r2SCAN+rVV10 run on HfGeSe (space group P4/nmm) finished: volume = 19 Å³/atom; vs experimental value: volume 18.61 Å³/atom (diffraction)